First-principles data

Cs₂Ge₂SiO₇ (space group C2/c) | r2SCAN+rVV10 | atomic volume 17.3 Å³/atom
Hf₈ZnCd₃Ca₄O₂₄ (space group P1̄) | DFT (r2SCAN) | atomic volume 13.2 Å³/atom
Au₂KRb₄Br₃ (space group P4/mmm) | r2SCAN+rVV10 | atomic volume 32.7 Å³/atom
Gd3Mg2Si3O11N (space group F222) | DFT (r2SCAN) | atomic volume 11.3 Å³/atom
TiO₂ (space group Cmcm) | DFT (r2SCAN) | atomic volume 11.9 Å³/atom [expt.: TiO2 (P42/mnm): volume 10.39 Å³/atom (diffraction)]
Au₂Ta₂C (space group P3̄m1) | DFT (r2SCAN) | atomic volume 15.5 Å³/atom
Y2ZrO4F2 (space group P-3m1) | r2SCAN+rVV10 | atomic volume 12.3 Å³/atom
ilmenite-type LiAsO₃ | r2SCAN+rVV10 | atomic volume 9.3 Å³/atom [expt.: volume 9.48 Å³/atom (diffraction)]
ThY₆CaC₁₀ (space group Pm) | DFT (PBEsol) | atomic volume 15.9 Å³/atom
Pt₅Te₈ (space group P3̄m1) | r2SCAN+rVV10 | atomic volume 24.9 Å³/atom
Sr₃LaB₃O₉ (space group R3̄) | hybrid DFT (HSE06) | atomic volume 14.0 Å³/atom
trirutile Cr₂TeO₆ | hybrid DFT (HSE06) | atomic volume 10.3 Å³/atom [expt.: volume 10.35 Å³/atom (diffraction)]
Pb₃Se₂S (space group Cmcm) | r2SCAN+rVV10 | atomic volume 27.5 Å³/atom
Al₃ScO₆ (space group Pna2₁) | DFT (r2SCAN) | atomic volume 9.8 Å³/atom
Rb2ZnBeFeTe4 (space group I222) | r2SCAN+rVV10 | atomic volume 30.7 Å³/atom
AlCo₄LaO₃N (space group P4mm) | DFT (r2SCAN) | atomic volume 11.4 Å³/atom